DFT results

DFT (PBE) predicts that Ba2H3NSe6 (space group No. 189) has a ΔHf of -0.49 eV/atom. PBE+U predicts that LiMn5F12 (space group No. 65) has a computed E_CBM − E_VBM over the mesh k-points only (may exceed the true Eg, taken as 0 if below 0.1 eV) of 0.00 eV. DFT (PBEsol) gives LaYAl2O6 (space group No. 121) (-0.5% strain applied along the [001] axis) a volume of 10.4 Å³ per atom. DFT (PBEsol) predicts that HfSiO4 (hafnium silicate) (space group No. 164) has a volume of 22.3 Å³ per atom. Measurements on HfSiO4 (I41/amd) find a volume of 10.73 Å³/atom (diffraction). vdW-DF-cx gives AgInTe2 (space group R3m) (-0.8% biaxial strain in the (11-20) plane) a volume of 33.5 Å³ per atom. Measurements on unstrained AgInTe2 (I-42d) find a volume of 33.02 Å³/atom (diffraction). DFT (PBEsol) predicts that In2GaP3 (space group No. 44) (-0.8% strain applied along the [010] axis) has a length of lattice vector a of 4.043 Å, a cell parameter along the b axis of 12.05 Å, a c-axis lattice parameter of 5.767 Å, a mass per unit volume of 4.637 g/cm^3, an average nearest-neighbor distance ⟨dNN⟩ of 2.417 Å and a minimum distance from In to its nearest neighbors of 2.528 Å. PET-OMat-S (machine-learned potential) predicts that PtCo2Al6 (space group No. 71) has a shear modulus (VRH average) of 35.14 GPa and a Young's modulus (Voigt–Reuss–Hill average) of 95.97 GPa. PET-OMat-S (machine-learned potential) predicts that ZnCo (space group No. 221) has a volume of 11.9 Å³ per atom. PET-MAD-S 1.6 (machine-learned potential) predicts that AlN (space group F-43m) has a Vickers hardness (empirical model) of 19.97 GPa, an aggregate compressional wave velocity VP of 10.62 km s⁻¹, a polycrystalline transverse sound velocity of 6.369 km s⁻¹ and a θD^el of 960.0 K. As measured, AlN (P63mc) has a Vickers hardness of 1225 kgf/mm², or 12.01 GPa (298 K), a longitudinal speed of sound of 10.79 km/s (ceramic, average over several tests, plate impact tests), a transverse speed of sound of 6280 m/s (ceramic) and a Debye temperature of 1150 K (298 K). PET-MAD-S 1.6+D3(BJ) (machine-learned potential) predicts that WS2 (tungsten disulfide) (space group No. 194) has a minimum optical phonon frequency ω_min at the Γ point (imaginary modes negative) of 27.12 cm-1. DFT (PBE) gives Sr4V3O10 (space group No. 139) (-1% (001) biaxial strain) a N(E) within ~0.4 eV of EF of 0.312 states/eV per atom, a degree of spin polarisation around EF of 23.57 %, a maximum atom-resolved spin moment of 0.462 μ_B, a strain energy Es of 1.992 meV atom⁻¹ and an average in-plane stress (tensile positive) of -2.913 GPa. GFN1-xTB (tight binding) gives 4H-SiC (space group P63mc) (-0.5% biaxial strain in the (0001) plane) a strain energy Es of 0.873 meV atom⁻¹ and an average in-plane stress (tensile positive) of -2.503 GPa. SevenNet-0 (machine-learned potential) gives Cu5Co3 (space group No. 187) (external pressure of 4 GPa) a volume of 12.3 Å³ per atom. PBE+D3(BJ) predicts that SnPtS4 (space group P2/m) has a ΔHf of -0.52 eV/atom. PET-OMAD-S (machine-learned potential) gives Ga2Al3P5 (space group No. 160) a volume of 20.3 Å³ per atom. DFT-LDA predicts that a freestanding sheet of Sn2SSe3 (remark: doubtful) has an ionisation energy of 6.30 eV. r2SCAN meta-GGA predicts that Bi2FeAlO6 (space group No. 123) (remark: doubtful: it includes the strain energy of another functional's geometry) has a ΔHf of -1.68 eV/atom. DFT (PBE) predicts that KLaRuO4 (space group No. 107) (+4.5% (001) biaxial strain) has a volume of 14.8 Å³ per atom. DFT-LDA predicts that rock-salt SnSb (space group Fm-3m) has an elastic constant C44 of 17.76 GPa, a VRH Poisson's ratio of 0.291, an aggregate compressional wave velocity VP of 3.816 km s⁻¹, a polycrystalline transverse sound velocity of 2.071 km s⁻¹ and a θD^el of 226.5 K. When SnSb (rhombohedral, incommensurately modulated superlattice, R-3m) is measured, the Debye temperature is 208 K (calorimetric, specific heat). GFN1-xTB (tight binding) gives gamma-copper(I) bromide (-1% (111) biaxial strain) a computed band gap of 2.19 eV. In experiments on unstrained CuBr (F-43m), the band gap is 3.08 eV. DFT (PBEsol) gives Li2MgPb (space group No. 194) (-1.2% (10-10) biaxial strain) a strain energy Es of 1.506 meV atom⁻¹ and an average in-plane stress (tensile positive) of -0.803 GPa. MACE-MPA-0 (machine-learned potential) predicts that Zr2Fe2AsI (space group No. 160) has a minimum optical phonon frequency ω_min at the Γ point (imaginary modes negative) of 95.47 cm-1. DFT (PBEsol) gives Zr5Ge3 (space group No. 193) (+1% strain applied along the [0001] axis) a length of lattice vector a of 8.004 Å, a c-axis lattice parameter of 5.607 Å, a mass per unit volume of 7.195 g/cm^3, an average nearest-neighbor distance ⟨dNN⟩ of 2.753 Å, a minimum distance from Ge to its nearest neighbors of 2.736 Å and a first-shell Ge bond distance (max.) of 3.322 Å. In the lab, unstrained Zr5Ge3 (Mn5Si3 type, P63/mcm) shows a = 7.99 Å (at 31.2% Ge) and a density of 7.29 g/cm³ (x-ray density). DFT (PBEsol) predicts that InSc3N4 (space group I4/mmm) (on the lattice of YSc3N4) (remark: doubtful) has a reciprocal of the direction-averaged inverse hole effective mass of 0.512 m_0. DFT (PBEsol) gives Ga2AlPAs2 (space group I-4m2) (-1.2% biaxial strain in the (100) plane) (remark: doubtful) a static k value of 13.1. PET-OMAD-S (machine-learned potential) gives TaVN2 (space group No. 187) (-2% (0001) biaxial strain) a minimum optical phonon frequency ω_min at the Γ point (imaginary modes negative) of 222.7 cm-1. DFT (PBEsol) gives Sn2GeSiO8 (space group No. 82) a shear modulus (VRH average) of 57.64 GPa, a Young's modulus (Voigt–Reuss–Hill average) of 157.7 GPa, an elastic constant C11 of 363.6 GPa, an elastic constant C12 of 201.8 GPa and an elastic constant C13 of 132.6 GPa. mBJ predicts that MgZnSe2 (space group No. 156) has a computed band gap of 2.99 eV. DFT (PBE) predicts that TiWN (space group No. 156) (+1.5% strain applied along the [0001] axis) has a volume of 12.4 Å³ per atom. DFT (PBEsol) predicts that Al4SbP3 (space group No. 215) has a shear modulus (VRH average) of 40.06 GPa, a Young's modulus (Voigt–Reuss–Hill average) of 102.2 GPa, an elastic constant C11 of 112.7 GPa, an elastic constant C12 of 57.63 GPa and an elastic constant C44 of 51.50 GPa. DFT (PBEsol) predicts that Ti2FePt3 (space group No. 166) (remark: doubtful) has a volume of 15.3 Å³ per atom. MS2 gives LiBaP (space group P-6m2) a volume of 25.2 Å³ per atom.